DFT results

crystal & space group & case & functional & remark & result & observed \\
\hline
intermetallic MgYCu$_4$ & F$\bar{4}$3m & - & PET-OMat-S (machine-learned potential) & - & mean atomic volume 16 Å³/atom & - \\
copper cadmium gallium telluride CuCd$_2$GaTe$_4$ & I$\bar{4}$2m & - & optB88-vdW & doubtful: it includes the strain energy of another functional's geometry & E$_f$ -0.3 eV/atom & - \\
BaSrAsI & R3m & +0.8% biaxial strain in the (11-20) plane & MACE-MPA-0 (machine-learned potential) & - & strain energy 0.651 meV/atom; avg. in-plane stress (+ = tension) 0.319 GPa & - \\
nickel gallium oxide NiGaO$_3$ & P6$_3$/mmc & - & r²SCAN & - & net spin moment 0.2 Bohr magnetons per atom & - \\
titanium copper arsenide Ti$_2$CuAs$_4$ & P$\bar{4}$m2 & - & LDA & doubtful: it includes the strain energy of another functional's geometry & E$_f$ -0.5 eV/atom & - \\
rucklidgeite (PbBi$_2$Te$_4$) & - & - & r2SCAN+rVV10 & - & E$_f$ -0.3 eV/atom & formation enthalpy -168.5 kJ/mol (298 K) \\
Ba2H3Cl & P-3m1 & - & r²SCAN & without LO-TO splitting & highest-frequency Γ mode without LO–TO splitting 923 cm⁻¹ & - \\
NiSi2 & Fm-3m & +2.4% biaxial strain in the (111) plane & HSE & - & mean atomic volume 13 Å³/atom & unstrained NiSi2 (Fm-3m): volume 13.17 Å³/atom (diffraction) \\
calcium chromium oxide Ca$_2$CrO$_4$ & I4/mmm & - & SevenNet-l3i5 (machine-learned potential) & without LO-TO splitting & highest-frequency Γ mode without LO–TO splitting 526 cm⁻¹ & - \\
Cd$_4$Zn$_3$S$_6$Se & R3m & under biaxial strain of +1% in the (0001) plane & HSE & - & lattice strain perpendicular to the (0001) planes -0.718 % & - \\
Ag2ZnSiSTe3 & Cm & on the lattice of Ag2CdSiSTe3 & r²SCAN & without LO-TO splitting & highest-frequency Γ mode without LO–TO splitting 419 cm⁻¹ & - \\
sodium gallium tin oxide NaGaSnO$_4$ & I$\bar{4}$ & - & LDA & doubtful: it relaxed to a cell whose proportions differ from the given one's by over 8% & E$_f$ -1.9 eV/atom & - \\
intermetallic BaPtGa & P$\bar{6}$m2 & - & PET-MAD-S 1.6 (machine-learned potential) & without LO-TO splitting & highest-frequency Γ mode without LO–TO splitting 189 cm⁻¹ & - \\
Cu$_4$SiP & R$\bar{3}$m & - & GGA-PBEsol & - & compression modulus 137 GPa & - \\
AlPO4 & P21 & -1.2% biaxial strain in the (001) plane & HSE & - & largest Al–ligand distance in the first coordination shell 1.737 Å; lattice strain perpendicular to the (001) planes 0.391 % & - \\
FePTe & P2$_1$/c & - & PET-OMat-S (machine-learned potential) & - & lowest q = 0 optical phonon frequency ν$_{opt}$ (minus sign if imaginary) 108.6 cm⁻¹ & - \\
manganese sulfide MnS & Cmc2$_1$ & using the MnSe cell parameters & optB88-vdW+U+SOC & - & maximum site-projected spin moment 4.510 μ_B; largest absolute orbital contribution to an atom's magnetic moment 0.003 μ_B & unstrained MnS (α, Fm-3m): ordered moment 5 μB (for Mn, 4.2 K) \\
intermetallic ZnTiGa$_2$ & P4/mmm & using the MgTiGa$_2$ cell parameters & HSE & without LO-TO splitting & highest-frequency Γ mode without LO–TO splitting 239 cm⁻¹ & - \\
GaAl4PAs4 & Imm2 & at 1.5 GPa & GGA-PBEsol & - & mean atomic volume 22 Å³/atom & - \\
intermetallic ErMnFe$_4$ & F$\bar{4}$3m & - & PET-OMat-S (machine-learned potential) & - & lowest q = 0 optical phonon frequency ν$_{opt}$ (minus sign if imaginary) 139.7 cm⁻¹ & - \\
ordered HgS$_{0.25}$Se$_{0.5}$Te$_{0.25}$ & Pmm2 & - & r²SCAN & - & mean atomic volume 30 Å³/atom & - \\
ordered Mg$_{0.75}$Cd$_{0.25}$ & Pm$\bar{3}$m & - & WC & doubtful & mean magnitude of the group velocity on the Fermi surface 10.37 10⁵ m/s & - \\
BaPdO3 & P63mc & - & r²SCAN & - & E$_f$ -1.7 eV/atom & - \\
intermetallic Ir$_5$CuAl$_4$ & P4/mmm & - & LDA & doubtful: it includes the strain energy of another functional's geometry & E$_f$ -0.7 eV/atom & - \\
ordered ScSbS$_{1.5}$Te$_{1.5}$ & R$\bar{3}$m & - & HSE06+D3(BJ) & - & E$_f$ -1.1 eV/atom & - \\
strontium aluminum sulfide SrAl$_2$S$_4$ & I422 & under biaxial strain of +1.6% in the (110) plane & r²SCAN & without LO-TO splitting & highest-frequency Γ mode without LO–TO splitting 506 cm⁻¹ & - \\
TiSn3S6Se2 & R-3m & - & GGA-PBEsol & - & mean atomic volume 23 Å³/atom & - \\
lanthanum indium sulfide LaInS$_2$ & Pmma & - & HSE & - & calculated bandgap 0.0 eV & - \\
SrCd5O6 & C2/m & - & GGA-PBEsol & - & compression modulus 132 GPa & - \\
ordered HgSn$_{0.5}$Ge$_{0.5}$P$_2$ & I$\bar{4}$ & - & GGA-PBEsol & - & E$_f$ 0.0 eV/atom & - \\
ordered CsK$_{0.75}$Rb$_{0.25}$Te & P$\bar{4}$3m & - & GGA-PBEsol & doubtful & orientationally averaged effective hole mass (harmonic average) 1.974 m_e & - \\
ordered Cs$_{0.5}$Na$_{0.5}$MgAs & P4mm & - & r2SCAN+D4 & - & calculated bandgap 1.2 eV & - \\